Calculated properties

ZnSrS2O8 in No. 147; RS-DDH; computed band-gap energy: 8.98 eV
Sn2Cu2Ba in No. 129; PBEsol; E_f: -0.37 eV per atom
Bi4Au4Ba in No. 87, lattice parameters set to CaAu4Bi4 values; HSE06; computed band-gap energy: 0.00 eV
FeTaAs in No. 189; r2SCAN (remark: doubtful: it relaxed to a cell whose proportions differ from the given one's by over 8%); transverse sound velocity v_t of the polycrystalline aggregate: 2.591 km s⁻¹; θ_D^el: 355.3 K
Ru4MnSi3 in No. 139; PBEsol; electronic density of states near the Fermi level (within about 0.4 eV): 0.403 states/eV per atom; G_Hill: 126.9 GPa; aggregate Young's modulus Y (VRH): 329.3 GPa; highest Gamma-point phonon wavenumber of the calculated cell: 420.7 cm-1; largest single-site spin moment (m_max): 3.037 μB; Hill-averaged Poisson ratio: 0.298
C2H6N10O2 in No. 2, (001) biaxial strain, ε_∥ = +2%, ε_⊥ = 0; B1WC; computed band-gap energy: 4.67 eV
Al3Hf5 in No. 140; GAM; atomic volume: 19.7 Å3/atom
In3S4 in Fd-3m; r2SCAN; cell length a: 11.05 Å; volumetric mass density: 4.654 g/cc; average distance from each atom to its closest neighbor: 2.588 Å; minimum distance from In to any other atom: 2.554 Å; vs observed: a = 10.724 Å (diffraction)
C6H5NO2 in No. 2; rVV10; atomic volume: 9.3 Å3/atom; vs observed: volume 9.83 Å³/atom (293 K, diffraction)
Al3Cu3Rh in No. 160; r2SCAN+rVV10; computed band-gap energy: 0.00 eV
ZrAu3 in Pmmn; r2SCAN+SOC; atomic volume: 18.1 Å3/atom
Pt3Ag5 in Cmmm; r2SCAN-L; E_f: -0.01 eV per atom